{"formula": "intermetallic RhCo", "sg": "P3m1, #156", "xc": "SevenNet-l3i5 (machine-learned potential)", "remark": "without LO-TO splitting", "top zone-centre optical mode [cm-1]": 335}
{"formula": "silver copper mercury iodide AgCuHgI4", "sg": "P222, #16", "xc": "WC", "remark": "doubtful: it includes the strain energy of another functional's geometry", "ΔEf [eV per atom]": -0.4}
{"formula": "CsCl-type OsZr", "xc": "PBEsol", "remark": "doubtful", "⟨vF⟩ [10⁵ m/s]": 7.165}
{"formula": "Mo2W2SeSTe6", "sg": "Pm, #6", "xc": "r²SCAN", "remark": "doubtful: it includes the strain energy of another functional's geometry", "ΔEf [eV per atom]": -0.3}
{"formula": "manganese yttrium niobium oxide Mn2YNbO6", "sg": "Cc, #9", "xc": "r²SCAN", "mean atomic volume [Å³ per atom]": 13}
{"formula": "holmium terbium nickel germanide HoTb2Ni4Ge4", "sg": "Immm, #71", "xc": "PBE", "lattice parameter a [Å]": 4.101, "lattice constant b [Å]": 6.694, "c-axis lattice parameter [Å]": 13.54}
{"formula": "vacancy-ordered double perovskite SnRb2Br6", "xc": "PBEsol", "ΔEf [eV per atom]": -1.4}
{"formula": "Ru2FeSn", "sg": "Fm-3m", "case": "-1.2% biaxial strain in the (001) plane", "xc": "PBEsol", "magnetic moment per atom [μB/atom]": 1.0, "lab value": "unstrained Ru2FeSn (Heusler, Fm-3m): saturation moment per atom 0.825 μB (77 K, in a field of 7 kOe)"}
{"formula": "barium strontium ruthenium oxide BaSrRu2O6", "sg": "Fm-3m, #225", "xc": "MACE-MPA-0 (machine-learned potential)", "mean atomic volume [Å³ per atom]": 13}
{"formula": "stannite-type SnZnCu2S4", "case": "(001) in-plane biaxial strain of +0.8%", "xc": "PBE", "energy difference ΔE with respect to the unstrained lattice [meV atom⁻¹]": 0.567, "mean in-plane stress σ∥ (positive = tensile) [GPa]": 0.634}
{"formula": "cubic perovskite ZrPbO3", "xc": "AM05", "ΔEf [eV per atom]": -2.5}
{"formula": "silver lead titanium oxide Ag2PbTiO4", "sg": "I-4m2, #119", "xc": "r²SCAN", "magnetic moment per atom [μB/atom]": 0.0}
{"formula": "SnCSi", "sg": "Cm", "xc": "PBE", "lowest q = 0 optical phonon frequency ν_opt (minus sign if imaginary) [cm-1]": 59.03}
{"formula": "intermetallic Cr3Pb", "sg": "Pm-3n, #223", "xc": "MACE-MPA-0 (machine-learned potential)", "G_VRH [GPa]": 22.96, "VRH Young's modulus [GPa]": 65.33, "elastic stiffness constant C11 [GPa]": 236.8, "elastic stiffness constant C12 [GPa]": 92.58, "elastic stiffness constant C44 [GPa]": 7.93, "Poisson's ratio (Voigt–Reuss–Hill average)": 0.423}
{"formula": "Pb2Mn4O9F2", "sg": "C2/m, #12", "xc": "PBE+U", "mean atomic volume [Å³ per atom]": 12}
{"formula": "HfZn2SiO6", "sg": "R3, #146", "xc": "WC", "hole effective mass mh* harmonically averaged over directions [mₑ]": 3.158}
{"formula": "A-type La2O3", "xc": "vdW-DF-C09", "calculated direct band gap [eV]": 3.902, "lab value": "La2O3 (C-form, Ia-3): optical gap 5.6 eV (film, onset of strong absorption, UV absorption edge)"}
{"formula": "VNCl", "sg": "Cmmm, #65", "case": "at 6 gigapascals", "xc": "PBE", "lattice parameter a [Å]": 6.274, "lattice constant b [Å]": 8.557, "c-axis lattice parameter [Å]": 2.955, "ρ [g/cm³]": 4.203, "mean NN distance [Å]": 2.042}
{"formula": "strontium hafnium zirconium oxide Sr2HfZrO6", "sg": "P4/mmm, #123", "xc": "PBE0@PBE", "calculated electronic band gap [eV]": 6.1}
{"formula": "ordered In0.75Al0.25Sb", "sg": "R3m, #160", "xc": "PBEsol", "ΔEf [eV per atom]": -0.1}
{"formula": "GeSb2S4", "sg": "R-3m", "xc": "rev-vdW-DF2", "ΔEf [eV per atom]": -0.1}
{"formula": "intermetallic Au6In4SnBi", "sg": "C2/m, #12", "case": "(010) in-plane biaxial strain of -1.2%", "xc": "PBE", "mean density of states in a window of roughly ±0.4 eV centred on EF [states/eV per atom]": 0.395, "mean in-plane stress σ∥ (positive = tensile) [GPa]": -0.965}
{"formula": "ZrTaSi4", "sg": "F222", "xc": "PBE", "mean density of states in a window of roughly ±0.2 eV centred on EF [states/eV per atom]": 0.228}
{"formula": "ordered Mo0.5W0.5Se2", "sg": "P-6m2, #187", "xc": "rev-vdW-DF2", "calculated direct band gap [eV]": 1.344, "lab value": "Mo0.5W0.5Se2 (alloy, P63/mmc): smallest direct gap 1.6 eV (80 K, reflectance)"}
{"formula": "MnTe", "sg": "P63/mmc", "case": "at 4 GPa", "xc": "LDA", "mean atomic volume [Å³ per atom]": 17, "lab value": "MnTe (Fm-3m) at ambient pressure: volume 26.73 Å³/atom (diffraction)"}
{"formula": "lithium magnesium manganese oxide Li2MgMn3O8", "sg": "R-3m, #166", "case": "(0001) in-plane biaxial strain of -2.4%", "xc": "PBEsol", "magnetic moment per atom [μB/atom]": 0.6, "lab value": "Li2MgMn3O8 (P4332): net moment 0.643 μB/atom (roughly, at 1.8 K, by magnetisation measurements, on a polycrystal)"}
{"formula": "TaNbN2", "sg": "Pmma", "xc": "PW91", "mean density of states in a window of roughly ±0.2 eV centred on EF [states/eV per atom]": 0.183}
{"formula": "platinum nickel silicide PtNi3Si4", "sg": "R3, #146", "xc": "r2SCAN+rVV10", "mean density of states in a window of roughly ±0.2 eV centred on EF [states/eV per atom]": 0.351}
{"formula": "MoTaSe2Te2", "sg": "P-6m2, #187", "case": "ε_biax = +3.6% in the (0001) plane, all other strains zero", "xc": "SCAN", "calculated electronic band gap [eV]": 0.0}
{"formula": "CdSn2SeTe2", "sg": "P3m1, #156", "xc": "PBE", "remark": "without LO-TO splitting", "top zone-centre optical mode [cm-1]": 134}
{"formula": "PtCoNiSi6", "sg": "I4mm", "xc": "PBE", "mean density of states in a window of roughly ±0.2 eV centred on EF [states/eV per atom]": 0.175}
{"formula": "lanthanum ruthenium phosphide LaRu2P2", "sg": "I4/mmm, #139", "case": "(110) in-plane biaxial strain of -1.2%", "xc": "r²SCAN", "mean atomic volume [Å³ per atom]": 17}